DFT results

Task: estimate the DFT-PBEsol result for InAlN2 (P3m1) (+1.5% uniaxial strain along [1-100]).
Answer: V/N 13.0 Å³ per atom

Q: What does DFT (LDA) give for InAgO (P4/mmm)?
A: The electronic DOS in a window of about ±0.2 eV centered on the Fermi energy is 0.227 states/eV per atom, the ⟨v_F⟩ is 5.620 10⁵ m/s, the stiffness matrix element C11 is 91.34 GPa, the stiffness matrix element C12 is 85.77 GPa, the stiffness matrix element C13 is 83.18 GPa and the stiffness matrix element C33 is 204.3 GPa.

Q: What does HSE06@PBE give for InGaAlN3 (P3m1) (+1.2% uniaxial strain along [0001])?
A: The computed minimum vertical band gap is 1.843 eV.

Task: estimate the DFT-PBEsol result for K2TeO3 (P-3) (-1.5% biaxial strain in the (0001) plane).
Answer: E(ε) − E(0) 2.403 meV per atom and average in-plane stress (tensile positive) -1.141 GPa

Task: estimate the DFT-PBEsol result for Mg2TiSiO6 (R3).
Answer: stiffness matrix element C13 87.06 GPa, stiffness matrix element C33 291.2 GPa, stiffness matrix element C44 88.34 GPa, isotropic Poisson ratio (VRH) 0.268, polycrystalline longitudinal sound velocity 9.085 km/s and transverse acoustic velocity v_T in polycrystalline form 5.113 km/s

Task: estimate the MACE-MPA-0 (machine-learned potential) result for V2MnCoSb2 (R3m).
Answer: G_H 39.56 GPa, E_Hill 109.1 GPa, stiffness matrix element C11 205.2 GPa, stiffness matrix element C12 125.4 GPa, stiffness matrix element C13 130.7 GPa and stiffness matrix element C33 171.5 GPa

Q: What does PET-OMat-S (machine-learned potential) give for PtNiSi2 (Pmc21) (-1% biaxial strain in the (010) plane)?
A: The E(ε) − E(0) is 2.181 meV per atom and the average in-plane stress (tensile positive) is -2.643 GPa.

Q: What does r2SCAN+D3(BJ) give for HgZnSe2 (P-4m2)?
A: The computed minimum vertical band gap is 0.389 eV.

Task: estimate the DFT-PBEsol result for Ta2Nb2As4SbP3 (Cm) (-0.5% biaxial strain in the (010) plane).
Answer: lattice parameter a 9.222 Å, b 3.360 Å, c-axis length 13.59 Å, mass per unit volume 8.451 g/cc, average nearest-neighbor distance 2.561 Å and distance from antimony to the closest atom in its first coordination shell 2.505 Å

Task: estimate the DFT-PBE result for Ba2ZrTiO6 (P4mm) (started as Cm).
Answer: ΔE relative to P4mm 0.00 meV per atom

Task: estimate the DFT-r2SCAN result for rutile GeO2 (P42/mnm) (remark: doubtful: it includes the strain energy of another functional's geometry).
Answer: E_form -1.85 eV per atom
Measurements on GeO2 (P42/mnm) find a formation enthalpy of -580.1 kJ/mol (298.15 K).

Q: What does DFT-PBEsol give for Li3Zr2Ir3B (R3m) (-2.25% uniaxial strain along [0001])?
A: The lattice parameter a is 5.721 Å, the c-axis length is 12.97 Å, the mass per unit volume is 10.71 g/cc, the average nearest-neighbor distance is 2.212 Å, the distance from zirconium to the closest atom in its first coordination shell is 2.539 Å and the longest Zr bond length in the first coordination shell is 2.904 Å.

Q: What does DFT-PBEsol give for Zr2Ti2VN5 (R-3m)?
A: The V/N is 10.1 Å³ per atom.

Task: estimate the DFT-PBE result for Co3NiSi8 (C2/m) (+3% biaxial strain in the (100) plane).
Answer: electronic DOS in a window of about ±0.4 eV centered on the Fermi energy 0.315 states/eV per atom, E(ε) − E(0) 23.32 meV per atom and average in-plane stress (tensile positive) 9.081 GPa

Q: What does DFT-PBEsol give for Cd2Mg6S5Se3 (P3m1) (+3% biaxial strain in the (0001) plane)?
A: The lattice parameter a is 4.232 Å, the c-axis length is 25.93 Å, the mass per unit volume is 3.171 g/cc, the average nearest-neighbor distance is 2.497 Å, the distance from sulfur to the closest atom in its first coordination shell is 2.439 Å and the longest S bond length in the first coordination shell is 2.554 Å.

Q: What does DFT-PBEsol give for Ag2VNbO6 (Fm-3m)?
A: The electron effective mass m* is 0.27 m_e.

Task: estimate the LDA+SOC result for HfSe2 (P63/mmc) (remark: doubtful: it includes the strain energy of another functional's geometry).
Answer: E_form -1.14 eV per atom

Task: estimate the DFT-r2SCAN result for sphalerite (ZnS).
Answer: E_form -0.98 eV per atom
As measured, it has a formation enthalpy of -202.9 kJ/mol (sphalerite, 298 K).

Q: What does DFT-PBEsol give for AlInO3 (P63/mmc) (on the lattice of ScInO3)?
A: The lowest Γ-point phonon frequency excluding acoustic modes (imaginary reported as negative) is 78.23 cm^-1, the average high-frequency dielectric constant is 4.552 and the long-wavelength refractive index n_∞ averaged over polarisation directions is 2.134.

Task: estimate the DFT (LDA) result for GeScSbTe4 (R3m) (-0.8% biaxial strain in the (0001) plane).
Answer: V/N 28.3 Å³ per atom

Task: estimate the PET-OMAD-S (machine-learned potential) result for Sc3GaN4 (Pm-3m).
Answer: E_form -1.56 eV per atom

Task: estimate the PET-MAD-S 1.6 (machine-learned potential) result for InGa6YN8 (P-42m).
Answer: E_form -0.64 eV per atom

Task: estimate the DFT-PBEsol result for BiRuO3 (R3c) (-1.2% uniaxial strain along [0001]).
Answer: V/N 11.7 Å³ per atom

Task: estimate the DFT (LDA) result for Ge4Sb3Br3 (P21/m).
Answer: electronic DOS in a window of about ±0.4 eV centered on the Fermi energy 0.428 states/eV per atom